Calculated properties

When Ba2FeMoSe6 in I4/m (at 6 GPa) is calculated with GGA-PBEsol (remark: doubtful), the unit-cell edge length a is 6.346 angstrom, the unit-cell parameter c is 11.13 angstrom, the mass density is 6.667 g cm⁻³, the ⟨dNN⟩ is 2.558 angstrom, the shortest Se–X distance (X in the first shell) is 2.307 angstrom and the longest Se–neighbour distance in the first coordination sphere is 2.654 angstrom. When RuCoIr2Si8 in P4mm is calculated with PW91 (remark: doubtful: it includes the strain energy of another functional's geometry), the E_f is -0.4 eV per atom. We ran GGA-PBEsol on W4S5Se3 in Pm (Pm order with 25% unlike pairs) (remark: doubtful: it includes the strain energy of another functional's geometry) and found that its E_f is -0.8 eV per atom. We ran GW (G₀W₀@PBE) on Mo2SSe3 in P3m1 (-1.5% biaxial strain in the (0001) plane) and found that its calculated smallest direct gap is 1.840 eV. When Sr2OCl2 in Cmmm (at 3 GPa) is calculated with GGA-PBE, the cell volume per atom is 23 A^3/atom. When Mg3SSe2 in P3m1 is calculated with GGA-PBEsol, the E_f is -1.3 eV per atom. We ran GGA-PBE on La2Co2Cd in P4/mbm and found that its calculated lowest unoccupied minus highest occupied band energy on the Brillouin-zone sampling grid (can exceed the band gap, 0 if smaller than 0.1 eV) is 0.00 eV. We ran GGA-PBEsol on Sn3GeSi2N8 in Pm (+0.75% biaxial strain in the (100) plane) and found that its effective mass of electrons is 0.24 m_e. When BaCaMg4P4 in P2/m is calculated with GGA-PBE, the directionally averaged hole effective mass (harmonic mean) is 0.358 m_e. We ran PBE0@PBE on plumbous oxide (PbO) in Pmn2_1 (+1.6% biaxial strain in the (010) plane) (remark: doubtful: the step to a band edge, which was taken from another method's bands, may not hold here) and found that its calculated E_gap is 3.3 eV. In the lab, unstrained PbO (P4/nmm) shows a band gap of 1.94 eV (300 K, optical absorption). We ran GGA-PBEsol on TaFe2Al in Fm-3m (on the lattice of CrFe2Al) and found that its calculated E_gap is 0.2 eV. When Ni3Cu in I4/mmm (-3% uniaxial strain along [110]) is calculated with GGA-PBE, the unit-cell edge length a is 3.493 angstrom, the unit-cell parameter c is 7.201 angstrom, the mass density is 9.059 g cm⁻³, the ⟨dNN⟩ is 2.434 angstrom, the shortest Ni–X distance (X in the first shell) is 2.434 angstrom and the longest Ni–neighbour distance in the first coordination sphere is 2.508 angstrom. When HfZrTi2O8 in Pm is calculated with GLLB-SC (remark: doubtful), the directionally averaged hole effective mass (harmonic mean) is 3.656 m_e. When Ba2HfZrO6 in Fm-3m (-3% biaxial strain in the (001) plane, other dimensions held) is calculated with GGA-PBEsol, the calculated smallest direct gap is 3.299 eV. We ran HSE06@PBE on PbZn5SeTe5 in P3m1 (remark: doubtful: the step to a band edge, which was taken from another method's bands, may not hold here) and found that its calculated E_gap is 0.9 eV. We ran PET-OMat-S (machine-learned potential) on Na2HfMoO6 in R3 (+1.5% uniaxial strain along [1-100], other dimensions held) and found that its strain energy is 1.816 meV per atom and its axial stress under uniaxial loading (tensile positive) is 3.324 GPa. We ran GGA-PBEsol on B2 MnNi (remark: doubtful) and found that its shear modulus (VRH average) is 49.99 GPa, its E_Hill is 137.2 GPa, its elastic constant C11 is 193.5 GPa and its ν_VRH is 0.372. We ran GGA-PBE on ZrSiC2 in P6_3mc (at 6 GPa) and found that its unit-cell edge length a is 3.270 angstrom, its unit-cell parameter c is 11.20 angstrom, its mass density is 4.593 g cm⁻³, its ⟨dNN⟩ is 1.961 angstrom and its mean bond length between the Zr site and its 4 nearest neighbours is 2.136 angstrom. We ran r²SCAN on TiTaMo4 in Amm2 and found that its calculated E_gap is 0.0 eV. We ran LDA on cubic barium zirconium oxide and found that its calculated E_gap is 3.0 eV. Measurements on it find a band gap of 4.93 eV (powder, diffuse reflectance). We ran r²SCAN on WMoO6 in Imma (+1% biaxial strain in the (100) plane, other dimensions held) and found that its strain energy is 2.981 meV per atom and its average in-plane stress (σxx + σyy)/2 (tensile > 0) is 3.725 GPa. We ran GGA-PBE on HfZrAs3Se in P4mm (+2% biaxial strain in the (110) plane) and found that its DOS near EF (about ±0.2 eV) is 0.197 states/eV per atom, its strain energy is 11.54 meV per atom and its average in-plane stress (σxx + σyy)/2 (tensile > 0) is 4.428 GPa. We ran revTPSS on In3Cu5O4 in C2/m and found that its DOS near EF (about ±0.4 eV) is 0.212 states/eV per atom. We ran GGA-PBEsol on GaAl2P3 in C222 (-3% biaxial strain in the (010) plane) and found that its longest Al–neighbour distance in the first coordination sphere is 2.345 angstrom and its (010) out-of-plane strain is 2.901 %. We ran GGA-PBE on K6PAs in P-6m2 and found that its unit-cell edge length a is 5.804 angstrom, its unit-cell parameter c is 10.27 angstrom, its mass density is 1.888 g cm⁻³ and its ⟨dNN⟩ is 3.360 angstrom. When tetragonal zirconium(IV) oxide (+2.4% uniaxial strain along [001]) is calculated with HSE06@PBE, the calculated smallest direct gap is 6.238 eV. In the lab, ZrO2 (tetragonal, P42/nmc) shows a smallest direct gap of 5.87 eV (film, nanostructure, 5 nm layers in Al2O3 nanolaminate, Al2O3 absorption subtracted, optical transmission and reflection). We ran CHGNet 0.3.0 (machine-learned potential) on Co3NiAl4 in R3 (-1.5% uniaxial strain along [11-20], other dimensions held) and found that its strain energy is 1.849 meV per atom and its axial stress under uniaxial loading (tensile positive) is -3.364 GPa. We ran GGA-PBE on GeSc2S2Te2 in Imm2 and found that its E_f is -1.0 eV per atom. We ran PBE+U on LiBaNiF6 in P-31c and found that its E_f is -3.0 eV per atom. When L12 LaSn3 in Pm-3m (+2.25% uniaxial strain along [001]) is calculated with r²SCAN (remark: without LO-TO splitting), the top zone-centre optical mode is 141 cm^-1. We ran GGA-PBE on Al2InGaO6 in P-6m2 and found that its calculated smallest direct gap is 1.887 eV. When FePtPd2 in Fm-3m (at 2 GPa) is calculated with r²SCAN, the DOS near EF (about ±0.2 eV) is 0.679 states/eV per atom, the average vF is 3.378 10⁵ m/s, the spin polarization near EF is -36.11 % and the largest atomic spin magnetic moment is 3.488 μ_B.